Calculated properties

Compound	Symmetry	System	Functional	Result	lab value
ScAu2AgGa2	P-3m1	on the lattice of YAu2AgGa2	PBEsol	ρλ along the c-axis 11.26 10⁻¹⁶ Ω m²	-
tetragonal HfSnTe4	#82	-	PBEsol	C44 9.35 GPa; Poisson's ratio (Voigt–Reuss–Hill average) 0.308; vL (polycrystal) 1.939 km s⁻¹; aggregate shear-wave velocity VS 1.022 km s⁻¹; Debye temperature ΘD from the average sound velocity 102.9 K	-
monoclinic InGa2AlAs4	#12	-	r2SCAN	formation energy from the elements -0.07 eV/atom	-
CaNiPdSi2	I-4m2	-	HSE06	formation energy from the elements -0.70 eV/atom	-
tetragonal LiZn2GaPb	#119	on the lattice of LiZn2GaAl	HSE06	density of electronic states g(E) within roughly 0.2 eV on either side of the Fermi level 0.160 states/eV per atom	-
triclinic Ni3As2O8	#2	-	PBEsol	average volume per atom 11.6 Å³ per atom	Ni3As2O8 (Cmce): volume 10.51 Å³/atom (diffraction)
trigonal Th2NSbO	#156	on the lattice of Th2NAsO	r2SCAN	computed lowest direct bandgap 0.661 eV	-
orthorhombic WZr3C4	#38	-	r2SCAN	lowest zone-center optical phonon frequency (negative if imaginary) 97.91 cm-1	-